According to RPBE, B2Co2Hf in I4/mmm (compare: mixture) has a RPBE equilibrium volume of 10.38 Å³ per atom and a formation energy computed using the RPBE functional of -0.648 eV per atom.

According to RPBE, CoP3 in Im-3 (compare: elements) has a RPBE equilibrium volume of 14.66 Å³ per atom and a formation energy computed using the RPBE functional of -0.458 eV per atom. As measured, CoP3 (Im-3) has a volume of 14.33 Å³/atom (diffraction) and a formation enthalpy of -204.7 kJ/mol (298 K, relative to white phosphorus).

At the RPBE level, HfZr2C3 in P-3m1 (compare: mixture) shows a RPBE equilibrium volume of 13.10 Å³ per atom and a formation energy computed using the RPBE functional of -0.836 eV per atom.

At the RPBE level, P2Ti in Pnma (compare: mixture) shows a RPBE equilibrium volume of 14.55 Å³ per atom and a formation energy computed using the RPBE functional of -0.776 eV per atom.

According to RPBE, CeRh4Y in F-43m (compare: mixture) has a RPBE equilibrium volume of 18.44 Å³ per atom and a formation energy computed using the RPBE functional of -0.700 eV per atom.

At the RPBE level, AgCa in Cmcm (compare: elements) shows a RPBE equilibrium volume of 28.77 Å³ per atom and a formation energy computed using the RPBE functional of -0.336 eV per atom. In the lab, it shows a volume of 27.22 Å³/atom (diffraction) and a formation enthalpy of -56 kJ/mol (by solution calorimetry).

According to RPBE, Fe3P in I-4 (compare: elements) has a RPBE equilibrium volume of 11.53 Å³ per atom, a formation energy computed using the RPBE functional of -0.321 eV per atom and a highest RPBE on-site magnetic moment of 2.35 Bohr magnetons. Experimentally, it has a formation enthalpy of -164 kJ/mol (298 K).

According to RPBE, CaCu5 in P6/mmm (compare: elements) has a RPBE equilibrium volume of 15.96 Å³ per atom and a formation energy computed using the RPBE functional of -0.131 eV per atom.

According to RPBE, Sr2EuAs4 in Fdd2 (compare: elements) has a RPBE equilibrium volume of 29.49 Å³ per atom, a formation energy computed using the RPBE functional of -0.912 eV per atom and a highest RPBE on-site magnetic moment of 6.77 Bohr magnetons.

At the RPBE level, Ni2PbSc2 in Cmmm (compare: mixture) shows a RPBE equilibrium volume of 19.03 Å³ per atom and a formation energy computed using the RPBE functional of -0.459 eV per atom.

At the RPBE level, B2 GaIr (compare: structure) shows a RPBE equilibrium volume of 14.53 Å³ per atom and a formation energy computed using the RPBE functional of -0.351 eV per atom. As measured, it has a volume of 13.55 Å³/atom (diffraction) and a formation enthalpy of -86.6 kJ/mol (298 K, direct synthesis calorimetry).

At the RPBE level, Al4W in Cm (compare: mixture) shows a RPBE equilibrium volume of 16.47 Å³ per atom and a formation energy computed using the RPBE functional of -0.142 eV per atom.

According to RPBE, STi3 in Cmcm (compare: mixture) has a RPBE equilibrium volume of 15.50 Å³ per atom and a formation energy computed using the RPBE functional of -0.756 eV per atom.